PBE+rVV10L predicts that IrO3V (R3c) (remark: not the ground state) has a highest spin moment of any atom of 1.720 μB.

PBEsol gives ordered ZnS0.5Se0.5 (P3m1) an electron effective mass of 0.13 m_e.

SCAN predicts that MgCdZn2O4 (P1) (P1 order with 73% unlike pairs) (remark: doubtful: it includes the strain energy of another functional's geometry) has a ΔE relative to the Cm configuration of -11.20 meV atom⁻¹.

rSCAN gives MgCdGa4O8 (F-43m) (remark: doubtful) a hole conductivity effective mass (directional harmonic mean) of 1.095 m_e.

r2SCAN predicts that MoN2Ru (P63/mmc) has a DOS near EF (about ±0.2 eV) of 0.775 states/eV per atom.

PBE+D3(BJ) gives Bi2I2NbSb (P-6m2) a DOS near EF (about ±0.2 eV) of 0.714 states/eV per atom.

PET-MAD-S 1.6 (machine-learned potential) gives AlIn3NSb3 (R3m) an atomic volume of 27.4 Å3/atom.

PET-OMAD-S (machine-learned potential) gives N3W4 (I4/mmm) a lowest ω_opt(Γ) (< 0 if imaginary) of -190.9 cm^-1.

PBE predicts that Al5NP4 (Imm2) (under uniaxial strain of -0.8% in the [010] direction) has an atomic volume of 18.3 Å3/atom.

LDA predicts that InGaO2 (P-6m2) (remark: doubtful) has a DOS near EF (about ±0.2 eV) of 0.094 states/eV per atom.

LAK predicts that AlAuS2 (P-3m1) has an atomic volume of 18.5 Å3/atom.

PBEsol predicts that ordered In0.5Ga0.5P0.75As0.25 (Pmm2) has a calculated smallest direct gap of 0.591 eV.

rSCAN gives CoRu2W (P4/mmm) an atomic volume of 13.1 Å3/atom.

PBE predicts that ordered SnS0.5Se0.5 (P4/mmm) has an isotropic shear modulus μ (Hill approximation) of 29.78 GPa, an E_VRH of 74.73 GPa, a c11 of 88.57 GPa, a c12 of 50.36 GPa, a c13 of 13.37 GPa and a c33 of 125.2 GPa.

PBEsol predicts that chalcopyrite MgN2Si (under uniaxial strain of +0.5% in the [001] direction) has an average lateral strain of -0.191 %.

PBE gives Cd2HgS3 (P3m1) (+2% biaxial strain parallel to (0001)) an atomic volume of 27.0 Å3/atom.

PBE predicts that ordered Ga0.75Al0.25N (Cm) (+2% biaxial strain parallel to (001)) has a longest N–neighbour distance in the first coordination sphere of 2.015 Å and a strain perpendicular to the (001) plane of -1.612 %.

PBEsol predicts that Ti4Hf4CN7 (Amm2) has an atomic volume of 10.5 Å3/atom.

PW91 gives AgKMnS2 (I-4m2) (remark: not the ground state) a magnetic moment per atom of 1.00 Bohr magnetons per atom.

PBEsol gives a sheet of ordered Mg0.5Hg0.5Br2 a calculated smallest direct gap of 2.145 eV.

PBE predicts that La2O6PbTi (R-3) (+3.6% biaxial strain parallel to (0001)) has a lattice parameter along the a axis of 6.350 Å, a length of lattice vector c of 13.99 Å, a ρ of 6.412 g/cc, a mean NN distance of 2.169 Å, a minimum first-shell coordination distance d_min of Pb of 2.622 Å and a longest Pb–neighbour distance in the first coordination sphere of 2.622 Å.

PBE+D3(BJ) gives Mo2S8WZr (Pmm2) a longest S–neighbour distance in the first coordination sphere of 2.557 Å.

PBE predicts that ordered Cd0.5Zn0.5Te (Pmm2) (+1.5% biaxial strain parallel to (001)) has a lattice parameter along the a axis of 4.580 Å, a b of 4.580 Å, a length of lattice vector c of 18.98 Å, a ρ of 5.420 g/cc, a mean NN distance of 2.760 Å and a minimum first-shell coordination distance d_min of Te of 2.712 Å.

PBE gives AlBiCo2 (P21) (under uniaxial strain of +1% in the [010] direction) a longest Al–neighbour distance in the first coordination sphere of 2.802 Å and an average lateral strain of -0.358 %.

PET-OMAD-S (machine-learned potential) gives MoGeSi (I4mm) (-1.5% biaxial strain in the (001) plane) an atomic volume of 13.7 Å3/atom.

PBEsol gives tetragonal SrZrO3 (I4/mcm) an atomic volume of 13.7 Å3/atom. When SrZrO3 (Pnma) is measured, the volume is 13.79 Å³/atom (diffraction).

LDA predicts that CaIrO3-type Ga2O3 (remark: doubtful: it includes the strain energy of another functional's geometry) has a relative energy E_rel (reference: C2/m structure) of 252.1 meV atom⁻¹.

PBE gives ScTaO4 (I-4m2) a hole conductivity effective mass (directional harmonic mean) of 2.118 m_e.

PBEsol gives TaSbO5 (P2/m) a formation energy from the elements of -2.07 eV atom⁻¹.

SevenNet-0 (machine-learned potential) predicts that B3Ba3F3HgMg2O9 (R3) has a c44 of 16.55 GPa, a Poisson's ratio (Hill) of 0.377, a longitudinal wave velocity of the polycrystalline aggregate of 4.454 km s⁻¹, a transverse acoustic velocity vT in polycrystalline form of 1.982 km s⁻¹ and a Debye temperature ΘD from the average sound velocity of 271.9 K.

GFN1-xTB (tight binding) gives PbSe (Cmcm) (-1.2% uniaxial strain along [100]) (remark: doubtful: it relaxed to a cell whose proportions differ from the given one's by over 8%; without LO-TO splitting) a highest Γ-point phonon frequency of 189 cm^-1.

PBE predicts that K2Te (Fm-3m) (+0.5% biaxial strain parallel to (110)) has an energy relative to the unstrained structure of 0.164 meV atom⁻¹ and an average in-plane normal stress (+ tensile, − compressive) of 0.115 GPa.